Computed values

Task: estimate the rev-vdW-DF2 result for Mo2WS4Se2 in P3m1, no. 156 (+1.5% axial strain in the [1-100] direction).
Answer: lattice parameter a 3.249 angstrom, cell parameter along the c axis 18.73 angstrom, theoretical density 6.480 g/cm3, mean nearest-neighbour (NN) spacing 2.443 angstrom, shortest W nearest-neighbour distance 2.418 angstrom and distance from W to its farthest first-shell neighbor 2.548 angstrom

Task: estimate the rev-vdW-DF2 result for ZnSnS2 in P-6m2, no. 187.
Answer: lattice parameter a 3.835 angstrom, cell parameter along the c axis 17.18 angstrom, theoretical density 3.769 g/cm3 and mean nearest-neighbour (NN) spacing 2.439 angstrom

Q: What does GGA-PBEsol give for SnPtTe4 in P2/m (+1.2% uniaxial strain along [010])?
A: The lattice parameter a is 5.364 angstrom, the lattice constant b is 4.180 angstrom, the cell parameter along the c axis is 7.236 angstrom, the theoretical density is 8.435 g/cm3, the mean nearest-neighbour (NN) spacing is 2.763 angstrom and the shortest Te nearest-neighbour distance is 2.718 angstrom.

Q: What does GGA-PBE give for Ga9Co2FeDy2 in Cmcm, no. 63?
A: The lattice parameter a is 12.68 angstrom, the lattice constant b is 7.435 angstrom and the cell parameter along the c axis is 9.474 angstrom.

Measurements on unstrained LiNbO3 (R-3) find a = 5.212, c = 14.356 Å (powder, Powder X-ray Rietveld refinement). Measurements on unstrained LiNbO3 (point group 3m, R3c) find a density of 4.7 g/cm³ (single crystal).
Task: estimate the GGA-PBEsol result for ilmenite lithium niobate (biaxial ε_∥ = -0.75%, (0001) plane).
Answer: lattice parameter a 5.154 angstrom, cell parameter along the c axis 14.19 angstrom, theoretical density 4.511 g/cm3, mean nearest-neighbour (NN) spacing 1.929 angstrom, shortest Li nearest-neighbour distance 2.116 angstrom and distance from Li to its farthest first-shell neighbor 2.225 angstrom

Task: estimate the GGA-PBEsol result for Mg5ZnO6 in C2/m (+2.4% biaxial strain in the (001) plane).
Answer: lattice parameter a 15.87 angstrom, lattice constant b 3.058 angstrom, cell parameter along the c axis 5.125 angstrom, theoretical density 4.035 g/cm3, mean nearest-neighbour (NN) spacing 2.076 angstrom and shortest Mg nearest-neighbour distance 2.072 angstrom

In the lab, unstrained TaGa3 (D022, I4/mmm) shows a = 3.796, c = 8.704 Å.
Q: What does GGA-PBEsol give for TaGa3 in I4/mmm (-1% biaxial strain in the (001) plane)?
A: The lattice parameter a is 3.754 angstrom, the cell parameter along the c axis is 8.701 angstrom, the theoretical density is 10.56 g/cm3, the mean nearest-neighbour (NN) spacing is 2.655 angstrom, the shortest Ga nearest-neighbour distance is 2.655 angstrom and the distance from Ga to its farthest first-shell neighbor is 2.873 angstrom.

Experiment gives LaCl3 (P63/m) a = 7.48, c = 4.38 Å (Y(OH)3 type) and a density of 3.86 g/cm³ (single crystal).
Q: What does GGA-PBE give for hexagonal LaCl3 in P63/m?
A: The lattice parameter a is 7.602 angstrom, the cell parameter along the c axis is 4.380 angstrom, the theoretical density is 3.716 g/cm3 and the mean nearest-neighbour (NN) spacing is 2.961 angstrom.